We ran r²SCAN+rVV10 on Li2VF6 (space group P42/mnm) and found that its calculated widest gap near the Fermi level is 2.720 eV and its calculated gap between filled and empty levels is 0.909 eV.
We ran DFT-PBEsol on substitutional Na on the Sr site (Na_Sr) in Y2SrO4 (space group I4_1/amd) (1-in-4 replacement) and found that its calculated widest gap near the Fermi level is 3.935 eV and its calculated gap between filled and empty levels is 0.000 eV. In experiments on undoped Y2SrO4 (Pnma), the band gap is 6.1 eV (vacuum-ultraviolet reflectance).
We ran LAK on Sb2S2Te (space group R3m) and found that its calculated widest gap near the Fermi level is 0.918 eV and its calculated gap between filled and empty levels is 0.918 eV.
We ran DFT-HSE06 on Pb3SnS4 (space group Pm) and found that its calculated widest gap near the Fermi level is 0.520 eV and its calculated gap between filled and empty levels is 0.520 eV.
When K3Ir2O6 (space group R-3) is calculated with revM06 (remark: doubtful), the calculated widest gap near the Fermi level is 2.229 eV and the calculated gap between filled and empty levels is 2.229 eV.
When a neutral H interstitial in RbMgBiCl6 (space group P312) (27-atom cell) is calculated with DFT-HSE06, the calculated widest gap near the Fermi level is 2.473 eV, the calculated gap between filled and empty levels is 1.898 eV, the net spin moment of the cell is 1 μB and the largest spin moment on one atom is 0.457 μB.
When substitutional Ga on the B site (Ga_B) in chalcopyrite CuBSe2 (space group I-42d) (1-in-8 replacement) is calculated with DD-RSH-CAM, the calculated widest gap near the Fermi level is 2.735 eV and the calculated gap between filled and empty levels is 2.735 eV.
We ran HSE06+D3(BJ) on Al substituting for Ga (site 2 of 4) in δ-GaSe (space group P63mc) (1 in 24) and found that its calculated widest gap near the Fermi level is 1.913 eV and its calculated gap between filled and empty levels is 1.913 eV. In experiments on GaSe (P63mc), the band gap is 2.3 eV (film, 3 layers, 77 K, scanning tunnelling spectroscopy).